DFT results

Rb2CaCl2Br2 (I4/mmm) | DFT (LDA) (remark: doubtful: it includes the strain energy of another functional's geometry) | heat of formation: -2.3 eV atom⁻¹
Al₃CuP₂Se₂ (P4̄m2, tetragonal), under biaxial strain of +1% in the (001) plane | M06-SX | calculated bandgap: 2.1 eV
stannite-type copper manganese tin sulfide | r2SCAN+rVV10 | maximum atom-resolved spin moment: 4.281 μ_B; vs lab value: ordered moment 4.28 μB (single crystal, for Mn, 2 K, single-crystal neutron diffraction)
Pb₅SnC₄Ge₂ (P1, triclinic) | DFT (r2SCAN) | mean Sn–neighbor distance (2 nearest neighbors): 2.228 Å
ZrRhPdCu (Pmmm) | hybrid DFT (HSE06) | bulk modulus B: 181 GPa
ZnPtAs (F-43m) | DFT (r2SCAN) | electronic density of states near the Fermi level (within about 0.2 eV): 0.370 states/eV per atom | average Fermi velocity: 8.060 10⁵ m/s | unscreened plasma energy averaged over polarisation directions: 6.274 eV | direction-averaged ρλ: 10.89 10⁻¹⁶ Ω m²
SnTeS₄ (C2/m, monoclinic) | HSE06+D3 | calculated minimum direct energy gap: 1.497 eV
Cr-Fe compound CrFe₄ (I4/mmm, tetragonal) | DFT (PBEsol) | cell volume per atom: 11 A^3/atom
barium magnesium oxide (Ba₃MgO) (Pm3̄m, cubic), under biaxial strain of -2% in the (001) plane | hybrid DFT (HSE06) | calculated bandgap: 0.0 eV
Mg2PdGa3 (Pmm2) | rMS-RPBEl (remark: doubtful) | electronic density of states near the Fermi level (within about 0.2 eV): 0.273 states/eV per atom
hafnium germanide (Hf₂Ge) (I4/mcm, tetragonal), uniaxial [110] strain of -1% | optB88-vdW | cell volume per atom: 20 A^3/atom
cadmium zinc selenide (Cd₃Zn₄Se₇) (R3m, rhombohedral) | DFT (r2SCAN) | cell volume per atom: 25 A^3/atom
cadmium zinc tungsten oxide (CdZn₃W₄O₁₆) (P2, monoclinic) | DFT (PBEsol) | calculated bandgap: 2.9 eV
Cd4SSeTe2 (P-42m) | hybrid DFT (HSE06) | minimum optical phonon frequency ω_min at the Γ point (imaginary modes negative): 43.11 cm⁻¹
tungsten ruthenium silicide (WRu₃Si₄) (R3, rhombohedral), [112̄0]–[11̄00] shear strain: +2.25% | hybrid DFT (HSE06) | calculated bandgap: 0.0 eV
BaZnNiGa (R3m) | hybrid DFT (HSE06) | electronic density of states near the Fermi level (within about 0.2 eV): 0.497 states/eV per atom | average Fermi velocity: 5.558 10⁵ m/s
Hg₄Mg₂Se₅S (Cm, monoclinic), under biaxial strain of +1.5% in the (100) plane | SevenNet-l3i5 (machine-learned potential) | cell volume per atom: 29 A^3/atom
SnLaSbO₆ (P312, trigonal) | DFT (PBEsol) | heat of formation: -2.2 eV atom⁻¹
Mg3Cu3In (R-3m) | PET-OMat-S (machine-learned potential) | C44: 25.53 GPa | Poisson's ratio (Voigt–Reuss–Hill average): 0.281 | isotropic aggregate V_P: 4.471 km/s | S-wave velocity of the polycrystalline material: 2.467 km/s | θ_D^el: 312.9 K
Hg₂MgSe₂Te (Imm2, orthorhombic) | DFT (r2SCAN) | heat of formation: -0.6 eV atom⁻¹
ordered HfS₀.₂₅Se₁.₇₅ (P3m1, trigonal) | rVV10 | hole conductivity effective mass (directional harmonic mean): 0.266 m_0 | Hill shear modulus: 23.49 GPa | Hill Young's modulus E_H: 58.00 GPa | C11: 115.5 GPa | C12: 24.30 GPa
Pd-Au-Ag compound Pd₅AuAg₂ (P2/m, monoclinic) | optB86b-vdW | electronic density of states near the Fermi level (within about 0.2 eV): 1.112 states/eV per atom
HgCdSTe (Cm, monoclinic), [010]–[001] shear strain: +1.2% | Stillinger-Weber (force field) | energy relative to the unstrained structure: 0.310 meV per atom | σ_shear: 0.272 GPa
B₃PAsSb (P3m1, trigonal) | sX-LDA | calculated minimum direct energy gap: 1.869 eV
indium aluminum gallium sulfide (In₂AlGaS₄) (Cm, monoclinic), +1% equibiaxial strain in (010), other strain components zero | DFT (r2SCAN) (remark: without LO-TO splitting) | top zone-centre optical mode: 457 cm⁻¹
Mg7Ga (Fm-3m) | r2SCAN+D3(BJ)+SOC | cell volume per atom: 21 A^3/atom
potassium titanium ruthenium carbide (K₂TiRuC₆) (Fm3̄m, cubic) | SevenNet-0 (machine-learned potential) | minimum optical phonon frequency ω_min at the Γ point (imaginary modes negative): -138.6 cm⁻¹
barium gallium tantalum oxide (Ba₂GaTaO₆) (Fm3̄m, cubic) | r2SCAN+D3(BJ) | heat of formation: -3.1 eV atom⁻¹
rock-salt hafnium carbide (Fm3̄m, cubic), uniaxial [110] strain of +0.5% | DFT (PBEsol) | minimum optical phonon frequency ω_min at the Γ point (imaginary modes negative): 445.3 cm⁻¹ | electron-phonon coupling constant λ: 0.183 | electronic mean free path ℓ at 300 K: 22.73 nm
AlB2-type TiB2 (P6/mmm), +2.4% biaxial strain in the (10-10) plane | r2SCAN-L | cell volume per atom: 9 A^3/atom; vs lab value: unstrained TiB2 (P6/mmm): volume 8.59 Å³/atom (diffraction)
YLaTe₂F₂ (P2/m, monoclinic) | DFT (PBEsol) (remark: doubtful: the cell and its end members may not have kept one structure) | ΔH_mix relative to LaTeF (R3̄m) and YTeF (R3̄m): 11.48 meV per atom
cadmium beryllium selenide (CdBeSe₂) (Cm, monoclinic), at the lattice parameters of MgBeSe₂ | DFT (r2SCAN) | mean NN distance: 2.309 Å | average of the 4 shortest interatomic distances from the Cd site: 2.599 Å